HISS gives Ba3Sr3Mg2 (Immm) a density of states within about 0.2 eV of the Fermi level of 0.937 states/eV per atom. GGA-PBEsol predicts that the (0 0 1) surface of MnCoPt2Ni2 (P2/m) (6.3 Å thick layer) has a net moment of 1.25 μB per atom. r²SCAN+SOC gives the (1 0 0) surface of AgAl (P4/mmm) (4.3 Å thick layer) (remark: doubtful) a work function of 4.22 eV. DFT-LDA predicts that a two-dimensional crystal of 6H-PbI2 (N = 3 layers) has an electron affinity of 4.29 eV. HSEsol gives the (1 0 1) surface of Nb5Se4 (I4/m) (9.7 Å thick layer) a calculated band gap of 0.00 eV. When bulk Nb5Se4 (I4/m) is measured, the band gap is 0 eV (a metal, no gap). SevenNet-l3i5 (machine-learned potential) gives the (010) surface of RuCrP2 (Pmc21) (12.2 Å film) a surface energy of 2.22 J/m². r²SCAN gives the (100) surface of Cs3PtO4 (I4/mmm) (16.8 Å film) a density of states within about 0.2 eV of the Fermi level of 1.445 states/eV per atom. HSE12s predicts that Al2MoO6 (P4_2/mnm) has a calculated smallest direct gap of 2.489 eV. r²SCAN predicts that Cd3Zn3S2Te4 (Pm) has an energy of formation of -0.61 eV per atom. PET-OMat-S (machine-learned potential) gives Ca replacing Ba in cubic perovskite BaNbO3 (Pm-3m) (1 of 8 replaced) a substitution energy of 0.62 eV. DFT-LDA gives In3AlAs2Sb2 (P3m1) (remark: doubtful: it includes the strain energy of another functional's geometry) an energy of formation of -0.13 eV per atom. SCAN+rVV10 gives a neutral Ga vacancy in Zr4GaAl (P4/mcc) (24 atoms/cell) a density of states within about 0.4 eV of the Fermi level of 1.053 states/eV per atom. GGA-PBEsol gives Sc6GeTe4S (C2/m) a volume of 22.5 Å³ per atom. HSE predicts that a (100) film of TaGeSb (about 7 Å thick (on the ordered crystal's own axes), with V for the outermost Ta) has a work function of 4.36 eV. HISS+SOC predicts that the (11-20) surface of Cd2Zn2Se3Te (R3m) (4.2 Å film) has a calculated band gap of 3.17 eV. PBEsol+D3 gives Tl4CdHgSe4 (P2/m) (remark: doubtful) a mean electron mass of 0.33 electron masses. DFT-LDA gives the (0 1 0) surface of Na2Cu2CrTe4 (C2/m) (5.9 Å thick layer) a density of states within about 0.2 eV of the Fermi level of 0.232 states/eV per atom, a spin polarisation near the Fermi level of 99.36 % and a largest spin moment on one atom of 3.732 μB. GGA-PBEsol gives Sc2Pd2Ge (C2/c) a lowest optical phonon at the zone centre (negative if imaginary) of 84.21 cm⁻¹. r²SCAN gives Mg replacing Bi in PtPdAuBi (F-43m) (1 of 8 replaced) a density of states within about 0.4 eV of the Fermi level of 0.392 states/eV per atom. r²SCAN predicts that Au replacing Mg in SrMg2In9 (P4/mmm) (1 of 8 replaced) has a change in volume per atom of 0.550 %. GGA-PBEsol gives InGaBP3 (Cm) a mean electron mass of 0.35 electron masses. GGA-PBEsol gives Ca5Ag (C2/m) a volume of 35.2 Å³ per atom. HSEsol predicts that BiMn7O12 (Cm) has a largest spin moment on one atom of 3.624 μB. r²SCAN predicts that a (110) surface slab of Ni3InAl2 (ca. 8 Å thick, in the ordered crystal's own setting, outermost Al sites occupied by Ga) has a density of states within about 0.2 eV of the Fermi level of 0.500 states/eV per atom. HISS gives a neutral Br vacancy (site 1 of 2) in CsCuBr3 (I4/mmm) (30 atoms/cell) (remark: doubtful) a net spin moment of the cell of 1 μB. r²SCAN+D3(BJ) gives the (0 0 1) surface of CsTl2NbTe4 (I-42m) (18.0 Å thick layer) an ionization potential of 5.42 eV. r²SCAN+SOC gives the (10-10) surface of Ca3IrIn3Ge2 (P-62m) (6.3 Å film) (remark: doubtful: it includes the strain energy of another functional's geometry) a surface energy of 1.00 J/m². HSE gives a neutral Cu interstitial in Al5PAs2Sb2 (R3m) (40-atom cell) a calculated gap between filled and empty levels of 0.000 eV. r²SCAN predicts that Ca2MgTeS2 (Immm) (remark: doubtful: the cell and its end members may not have kept one structure) has an energy of mixing from Ca2MgS3 and Ca2MgTe3 in the Immm structure of 67.51 meV/atom. r²SCAN+D3(BJ)+SOC gives a neutral Sn vacancy in Pt6PdSn (P4/mmm) (32-atom cell) a density of states within about 0.4 eV of the Fermi level of 0.985 states/eV per atom. DFT-LDA gives the (1 1 0) surface of AgAsO3 (C2/m) (16.3 Å thick layer) a calculated band gap of 0.36 eV. TM predicts that the (1 0 0) surface of YMn2Si2 (I4/mmm) (7.7 Å thick layer) (remark: doubtful: it includes the strain energy of another functional's geometry) has a surface energy of 2.43 J/m².